Calculated properties

r²SCANh gives ZnAl2O4 spinel a volume of 9 Å³ per atom. In the lab, ZnAl2O4 (Fd-3m) shows a volume of 9.44 Å³/atom (diffraction).

DFT-r2SCAN predicts that the (11-21) facet of chromium cobalt arsenide CrCoAs in P-62m (remark: on the CoAs side of (11−21), O next to Cr, H to Co and Cr) has a barrier to splitting adsorbed H2O in r2SCAN of 0.54 eV and a transition-state energy for splitting H2O in r2SCAN of -0.194 eV.

DFT-r2SCAN gives murdochite-type Ni6MnO8 (remark: the magnetic order is undecided) a magnetic moment of 0.2 μB per atom.

HSE06+D3 gives intermetallic Sm3Au3Bi4 in I-43d (remark: 4f levels left out) a calculated band gap of 0.8 eV.

DFT-r2SCAN gives the (10-12) facet of intermetallic HfBe2 in P6/mmm a work function of 4.0 eV.

r²SCAN+rVV10 predicts that the calcium hafnium nitride CaHfN2 in R-3m has a shear modulus of 144 GPa and a Young's modulus of 344 GPa.

DFT-r2SCAN predicts that Ca7TiRu16O48 in P31m has a bulk modulus of 107 GPa.

DFT-HSE06 predicts that Na2ZnGe2S6 in Cc has a calculated band gap of 3.5 eV. When Na2ZnGe2S6 (Cc) is measured, the band gap is 3.25 eV.